ZrSiC₂ (R3m, no. 160) was studied in PBE (remark: doubtful: the cell is unstable against strain in DFT), where its elastic constant C11 equals 278.0 GPa, its elastic constant C12 equals 85.31 GPa, its elastic constant C13 equals 92.03 GPa, its elastic constant C33 equals 353.4 GPa and its elastic constant C44 equals -6.51 GPa. Within PET-OMAD-S (machine-learned potential), CoNi₃Si₄ (R3, no. 146) (biaxial ε_∥ = -1.5%, (0001) plane) is found to have an energy relative to the unstrained cell of 4.749 meV/atom and a mean in-plane stress, positive in tension of -4.737 GPa. Co2Cu (P-3m1) was studied in PBE, where its lowest optical phonon at the zone centre (negative if imaginary) equals 98.61 cm⁻¹. Within PBEsol, tetragonal PbTiO₃ (biaxial ε_∥ = +2.4%, (001) plane) (remark: doubtful) is found to have a mean in-plane stress, positive in tension of 4.699 GPa. Within HSE06@PBE, h-BN (P6₃/mmc, no. 194) (-0.8% uniaxial strain parallel to [112̄0]) is found to have a calculated band gap of 4.82 eV. In experiments on unstrained BN (hexagonal, P63/mmc), the band gap is 6.4 eV (approximate). Within r²SCAN, CoRu (P6₃/mmc, no. 194) (remark: doubtful) is found to have a mean Fermi velocity of 3.336 10⁵ m/s. Within PBEsol, TaTi₃Si₄ (Pmmm, no. 47) (-1% uniaxial strain parallel to [001]) is found to have a density of states within about 0.2 eV of the Fermi level of 0.604 states/eV per atom, an energy relative to the unstrained cell of 0.735 meV/atom and a uniaxial stress, positive in tension of -1.520 GPa. LaHg₂ (P6/mmm, no. 191) (biaxial ε_∥ = -3%, (0001) plane) was studied in LDA, where its lowest optical phonon at the zone centre (negative if imaginary) equals 47.77 cm⁻¹. Within GW (G0W0@PBEsol), LiBaAs (P-6m2) (+2.4% biaxial strain in the (0001) plane) is found to have a calculated band gap of 0.99 eV. Hf₃TaFe₈ (P3m1, no. 156) was studied in PBE, where its largest spin moment on one atom equals 1.790 μB. In experiments on Hf3TaFe8 (P63/mmc), the ordered moment is 1.02 μB (for Fe, 2 K, neutron powder diffraction). Within LDA, zinc-blende AlP (F-43m) (-1.5% uniaxial strain along [110]) is found to have a calculated band gap of 1.32 eV. In experiments on unstrained AlP (F-43m), the band gap is 2.45 eV (300 K, indirect). ordered CdS₀.₅Se₀.₅ (P3m1, no. 156) was studied in PET-OMat-S (machine-learned potential), where its shear modulus (Hill average) equals 16.05 GPa, its Young's modulus (Hill average) equals 43.38 GPa, its elastic constant C11 equals 70.69 GPa, its elastic constant C12 equals 40.42 GPa, its elastic constant C13 equals 33.63 GPa and its elastic constant C33 equals 80.27 GPa. Ta₃W₂Al₅ (P4/mmm, no. 123) was studied in PBE, where its density of states within about 0.2 eV of the Fermi level equals 0.566 states/eV per atom. YNbSe2Te2 (P-6m2) (at 8 GPa) was studied in rev-vdW-DF2, where its volume equals 23.5 Å³ per atom. MgCd₃S₂Se₂ (Cm, no. 8) (biaxial ε_∥ = -1%, (001) plane) was studied in PBEsol, where its lattice constant a equals 13.76 Å, its lattice constant b equals 4.145 Å, its lattice constant c equals 7.304 Å, its density equals 4.714 g/cm³, its mean distance to the nearest neighbour equals 2.523 Å and its shortest distance from S to its first shell of neighbours equals 2.478 Å. ordered Ti₀.₅Hf₀.₅O₂ (F4̄3m, no. 216) was studied in PBE, where its volume equals 27.4 Å³ per atom. Within PBEsol, InB3P4 (P-43m) is found to have a formation energy of 0.03 eV per atom. LuGa₂AlSe₆ (R3, no. 146) was studied in r2SCAN+rVV10, where its hole mass (harmonic mean over directions) equals 0.896 m_e. Within PET-OMAD-S (machine-learned potential), VWN₂ (Imm2, no. 44) (biaxial ε_∥ = +2%, (010) plane) is found to have an energy relative to the unstrained cell of 14.31 meV/atom and a mean in-plane stress, positive in tension of 11.97 GPa. alpha-AgAlO₂ was studied in PBE+D3(BJ), where its mean electronic relative permittivity equals 5.887 and its long-wavelength refractive index (mean over directions) equals 2.426. Within PET-OMat-S (machine-learned potential), NaGa₄ (I4/mmm, no. 139) (+1% uniaxial strain parallel to [001]) is found to have a volume of 20.9 Å³ per atom. When unstrained NaGa4 (I4/mmm) is measured, the volume is 20.17 Å³/atom (diffraction). Within PBE, Cd₂HgS₃ (Imm2, no. 44) is found to have a volume of 26.5 Å³ per atom. Within PBEsol, Nb₃Co₃Ge₂Si (P6̄2m, no. 189) ((101̄0) in-plane biaxial strain of -3%, no out-of-plane cell relaxation) is found to have a mean distance to the nearest neighbour of 2.385 Å, a shortest distance from Co to its first shell of neighbours of 2.281 Å and a longest distance from Co to its first shell of neighbours of 2.854 Å. Within PBEsol, V2C (P-3m1) is found to have a density of states within about 0.2 eV of the Fermi level of 0.539 states/eV per atom and a mean Fermi velocity of 2.090 10⁵ m/s. Within PET-OMat-S (machine-learned potential), MgCoO2 (P3m1) is found to have a shear modulus (Hill average) of 34.21 GPa, a Young's modulus (Hill average) of 93.76 GPa, an elastic constant C11 of 178.9 GPa, an elastic constant C12 of 111.8 GPa, an elastic constant C13 of 91.24 GPa and an elastic constant C33 of 148.6 GPa. Within PBE, CaCO₃ (Pnma, no. 62) (biaxial ε_∥ = -1%, (010) plane) is found to have a lattice constant a of 6.601 Å, a lattice constant b of 8.582 Å, a lattice constant c of 4.497 Å, a density of 2.609 g/cm³, a mean distance to the nearest neighbour of 1.513 Å and a shortest distance from C to its first shell of neighbours of 1.290 Å. Experiment gives CaCO3 (Pnma) a = 7.158, b = 8.476, c = 4.129 Å (diffraction, on the paper's own axes). Experiment gives unstrained CaCO3 (aragonite, Pnma) a density of 2.93 g/cm³ (specific gravity). Within LDA, ScGaAlInO₆ (R3, no. 146) (-1.5% uniaxial strain parallel to [0001]) is found to have a mean transverse strain of 0.379 %. RuNi (R-3m) was studied in LAK, where its volume equals 12.7 Å³ per atom. In₂Al₄NP₅ (Cm, no. 8) (-0.75% uniaxial strain parallel to [100]) was studied in PBEsol, where its energy relative to the unstrained cell equals 0.399 meV/atom and its uniaxial stress, positive in tension equals -0.844 GPa. ordered Hf₀.₂₅Ti₀.₇₅N (C2/m, no. 12) (biaxial ε_∥ = +1.5%, (001) plane) was studied in PET-OMat-S (machine-learned potential), where its energy relative to the unstrained cell equals 6.695 meV/atom and its mean in-plane stress, positive in tension equals 6.891 GPa. Within LAK, PdAg5Sn2 (Pmm2) (+3% biaxial strain in the (100) plane) (remark: doubtful) is found to have a density of states within about 0.2 eV of the Fermi level of 0.269 states/eV per atom. Within PET-OMat-S (machine-learned potential), TaVN2 (Imm2) is found to have a formation energy of -1.21 eV per atom.